{"formula": "NbS2I2", "sg": "P-1, triclinic", "xc": "HSEsol", "volume per atom [A^3/atom]": 29.6}
{"formula": "BaLaTiO4", "sg": "P4/nmm, tetragonal", "xc": "r2SCAN", "volume per atom [A^3/atom]": 14.6}
{"formula": "orthorhombic BiSbSe3", "sg": "Pnma", "xc": "r2SCAN+rVV10", "volume per atom [A^3/atom]": 28.0}
{"formula": "TmWIr8", "sg": "P4/m", "xc": "r2SCAN", "volume per atom [A^3/atom]": 15.2}
{"formula": "sodium tetrafluoroaluminate (NaAlF4)", "sg": "Cmcm, orthorhombic", "experiment": "volume = 11.84 Å³/atom (diffraction)", "xc": "r2SCAN+rVV10", "volume per atom [A^3/atom]": 11.7}
{"formula": "SrBiFe2O6", "sg": "R-3, rhombohedral", "xc": "r2SCAN", "volume per atom [A^3/atom]": 11.6}
{"formula": "LiNiCo3S4", "sg": "P-42m, tetragonal", "xc": "r2SCAN", "volume per atom [A^3/atom]": 17.0}
{"formula": "CeTl", "sg": "P4/mmm, tetragonal", "xc": "r2SCAN", "volume per atom [A^3/atom]": 29.7}
{"formula": "TiMnB4", "sg": "P6/mmm", "xc": "r2SCAN", "volume per atom [A^3/atom]": 8.2}
{"formula": "Li2BaEuF6", "sg": "Fm-3m, cubic", "xc": "r2SCAN", "volume per atom [A^3/atom]": 11.9}
{"formula": "chromium(II) fluoride (CrF2)", "sg": "P21/c, monoclinic", "xc": "r2SCAN+U+rVV10", "volume per atom [A^3/atom]": 12.3}
{"formula": "Tl(PF6)Ar2", "sg": "P-3m1, trigonal", "xc": "r2SCAN", "volume per atom [A^3/atom]": 20.8}
{"formula": "Sr2OsH6", "sg": "Fm-3m, cubic", "xc": "r2SCAN", "volume per atom [A^3/atom]": 12.3}
{"formula": "Ba5Ni5F29", "sg": "P1", "xc": "r2SCAN+U", "volume per atom [A^3/atom]": 16.2}
{"formula": "BeCr2S4", "sg": "Pnma, orthorhombic", "xc": "HSE06", "volume per atom [A^3/atom]": 16.5}
{"formula": "K2SiO3", "sg": "Cmcm", "experiment": "K2SiO3 (P21/c): volume = 16.80 Å³/atom (diffraction)", "xc": "r2SCAN", "volume per atom [A^3/atom]": 16.5}